Computed values

Task: estimate the PBEsol result for In2Te5 (I4/m) (+0.75% uniaxial strain along [001]) (remark: without LO-TO splitting).
Answer: top optical phonon 186 cm⁻¹

Task: estimate the PET-MAD-S 1.6+D3(BJ) (machine-learned potential) result for CdTeMoO6 (P-421m) (+2% biaxial strain in the (001) plane, other dimensions held) (remark: without LO-TO splitting).
Answer: top optical phonon 943 cm⁻¹

Q: What does MACE-MPA-0 (machine-learned potential) give for Ga$_4$AlBP$_6$ (#8) (remark: without LO-TO splitting)?
A: The top optical phonon is 501 cm⁻¹.

Task: estimate the r2SCAN result for MnCd (Pm-3m) (remark: not the ground state; without LO-TO splitting).
Answer: top optical phonon 166 cm⁻¹

Task: estimate the r2SCAN result for 211 MAX phase Nb$_2$CAl (remark: without LO-TO splitting).
Answer: top optical phonon 633 cm⁻¹

Task: estimate the PBEsol result for YIn$_4$N$_5$ (#12) (remark: without LO-TO splitting).
Answer: top optical phonon 560 cm⁻¹

Q: What does Tersoff (force field) give for Ge3Si5 (Cmm2) (at 6 GPa) (remark: without LO-TO splitting)?
A: The top optical phonon is 559 cm⁻¹.

Q: What does PBE give for CdMgO$_2$ (#156) (remark: without LO-TO splitting)?
A: The top optical phonon is 533 cm⁻¹.

Task: estimate the PET-OMat-S (machine-learned potential) result for Sc2SbFeO6 (Cm) (remark: without LO-TO splitting).
Answer: top optical phonon 683 cm⁻¹

Task: estimate the PET-OMat-S (machine-learned potential) result for alpha-lithium gallium oxide (-1.5% uniaxial strain along [0001], other dimensions held) (remark: without LO-TO splitting).
Answer: top optical phonon 562 cm⁻¹

Q: What does PBE give for Si (Ia-3) (+1% biaxial strain in the (001) plane) (remark: without LO-TO splitting)?
A: The top optical phonon is 440 cm⁻¹.
Experimentally, unstrained Si (diamond cubic, Fd-3m) has a highest zone-centre phonon of 520 cm⁻¹ (single crystal, micro-Raman).

Task: estimate the PET-OMAD-S (machine-learned potential) result for Zn$_2$HgS$_2$Te (#156) (remark: without LO-TO splitting).
Answer: top optical phonon 309 cm⁻¹

Q: What does GFN1-xTB (tight binding) give for SiGe (P3m1) (+1.2% biaxial strain in the (0001) plane) (remark: without LO-TO splitting)?
A: The top optical phonon is 414 cm⁻¹.
When Si0.5Ge0.5 (diamond-type random alloy, Fd-3m) is measured, the highest zone-centre phonon is 490 cm⁻¹ (film, 300 K, Raman scattering).

Task: estimate the PET-OMat-S (machine-learned potential) result for PbCd$_2$S$_3$ (#65) (remark: without LO-TO splitting).
Answer: top optical phonon 282 cm⁻¹

Q: What does PBEsol give for SnCdS$_2$ (#123) (+2% uniaxial strain along [100]) (remark: without LO-TO splitting)?
A: The top optical phonon is 202 cm⁻¹.

Q: What does MACE-MPA-0+D3(BJ) (machine-learned potential) give for Sr$_2$HfPbO$_6$ (#225) (remark: without LO-TO splitting)?
A: The top optical phonon is 794 cm⁻¹.

Task: estimate the r2SCAN result for D022 titanium trialuminide (remark: without LO-TO splitting).
Answer: top optical phonon 362 cm⁻¹

Q: What does PBEsol give for SnGeSi$_6$ (#160) (remark: without LO-TO splitting)?
A: The top optical phonon is 473 cm⁻¹.

Q: What does MACE-MPA-0+D3(BJ) (machine-learned potential) give for As$_2$Te$_2$S (#160) (remark: without LO-TO splitting)?
A: The top optical phonon is 239 cm⁻¹.

Task: estimate the SevenNet-l3i5 (machine-learned potential) result for CaH$_2$GeO$_4$ (#122) (remark: without LO-TO splitting).
Answer: top optical phonon 1416 cm⁻¹

Task: estimate the MACE-MPA-0 (machine-learned potential) result for Co$_2$PdSi$_6$ (#71) (remark: without LO-TO splitting).
Answer: top optical phonon 361 cm⁻¹

Task: estimate the PBE result for magnesia (-1.6% biaxial strain in the (001) plane) (remark: without LO-TO splitting).
Answer: top optical phonon 422 cm⁻¹
As measured, unstrained MgO (rocksalt, Fm-3m) has a highest zone-centre phonon of 396.5 cm⁻¹ (single crystal, 295 K, infrared reflectance).

Q: What does SevenNet-l3i5 (machine-learned potential) give for Fe$_2$CoNi (#10) (remark: without LO-TO splitting)?
A: The top optical phonon is 326 cm⁻¹.

Q: What does SevenNet-l3i5 (machine-learned potential) give for Ba$_3$MgP$_2$O (#123) (remark: without LO-TO splitting)?
A: The top optical phonon is 446 cm⁻¹.

Task: estimate the PET-OMAD-S (machine-learned potential) result for PtNiSi$_2$ (#26) (at 10 GPa) (remark: without LO-TO splitting).
Answer: top optical phonon 436 cm⁻¹

Task: estimate the MACE-MPA-0 (machine-learned potential) result for Cd$_6$S$_5$Se (#164) (remark: without LO-TO splitting).
Answer: top optical phonon 250 cm⁻¹

Task: estimate the PBE result for gallium(III) phosphide (on the lattice of AlP) (remark: without LO-TO splitting).
Answer: top optical phonon 344 cm⁻¹
In the lab, unstrained GaP (zinc blende, F-43m) shows a highest zone-centre phonon of 367.3 cm⁻¹ (300 K, Raman scattering).

Task: estimate the PET-MAD-S 1.6 (machine-learned potential) result for MgCdTe2 (P-4m2) (remark: without LO-TO splitting).
Answer: top optical phonon 255 cm⁻¹

Q: What does AM05 give for CdZnSe$_2$ (#115) (remark: without LO-TO splitting)?
A: The top optical phonon is 206 cm⁻¹.

Task: estimate the PBE result for a sheet of SnS2 (remark: without LO-TO splitting).
Answer: top optical phonon 343 cm⁻¹

Q: What does PBEsol give for tungsten(VI) oxide (#221) (-0.5% biaxial strain in the (001) plane) (remark: without LO-TO splitting)?
A: The top optical phonon is 581 cm⁻¹.

Q: What does PET-MAD-S 1.6 (machine-learned potential) give for ZrVCSn (#25) (remark: without LO-TO splitting)?
A: The top optical phonon is 677 cm⁻¹.